When a neutral vacancy on the nitrogen sublattice (next to 6 Al) in cubic Al₃N₄Sc in No. 221 (32-atom cell, from the pure elements) is calculated with GGA-PBE, the formation energy is 5.26 eV.
We ran GGA-PBE on a neutral vacancy on the tellurium sublattice (6-fold site) in a sheet of LaTe₃ (32-atom cell, Te-rich) (remark: doubtful) and found that its formation energy is 0.75 eV.
Experimentally, Bi2GeTe4 (alloy, R-3m) has a formation enthalpy of -114 kJ/mol, or -0.1688 eV/atom (quantitative DTA). We ran r2SCAN+rVV10 on rhombohedral Bi₂GeTe₄ in No. 160 and found that its formation energy is -0.19 eV per atom.
We ran GGA-PBE on Se substituting for P in WP in I41md (1 in 18) and found that its density of states within about 0.4 eV of the Fermi level is 0.510 states/eV per atom.
When monoclinic Ba₂Cl₂F₄I₂PbSr in No. 6 is calculated with PBE+D3(BJ) (remark: doubtful), the hole mass (harmonic mean over directions) is 1.277 m_e.
When CdTe (cubic, F-43m) is measured, the electron affinity is 4.4 eV. When the (10-10) surface plane of wurtzite CdTe in No. 186 (16.2 Å film) is calculated with GGA-PBE, the electron affinity is 4.21 eV.
We ran mBJ on orthorhombic Al₂AsGa₂P₃ in No. 38 and found that its calculated band gap is 2.18 eV.
We ran GGA-PBEsol on Fe substituting for Al in InAlPAs in P3m1 (1 in 9) (remark: doubtful: the moment doesn't fit the electron count, so bands are partly filled on this k-mesh) and found that its net spin moment of the cell is 4.377 μB and its largest spin moment on one atom is 3.149 μB.
We ran GLLB-SC on a sheet of HgSSbSe₂ and found that its hole mass (harmonic mean over directions) is 0.318 m_e.
We ran GGA-PBE on the (11-20) surface plane of trigonal Ge₂SeSnTe₂ in No. 156 (4.2 Å film) and found that its ionization potential is 4.48 eV.
When the (11-20) surface plane of rhombohedral HgTe₂Zn in No. 160 (6.8 Å film) is calculated with r2SCAN+rVV10, the surface energy is 0.33 J/m².
When monoclinic GePdPt₃Si₃ in No. 6 is calculated with PET-MAD-S 1.6 (machine-learned potential), the volume is 15.4 Å³ per atom.
We ran GGA-PBE on a gallium dopant on a silicon site in tetragonal AsCuSiZr in No. 129 (12.5% Ga) and found that its density of states within about 0.4 eV of the Fermi level is 0.204 states/eV per atom.
We ran LDA on hexagonal BN in No. 187 (remark: doubtful) and found that its hole mass (harmonic mean over directions) is 0.883 m_e.
We ran PBE+D3(BJ) on the (10-10) surface plane of rhombohedral ClHLi₂ in No. 166 (5.8 Å film) and found that its ionization potential is 5.36 eV.
We ran r²SCAN on a neutral Mo vacancy (6-fold site) in Hf2Mo2C3 in R3m (28-atom cell, from the pure elements) and found that its formation energy is 4.85 eV.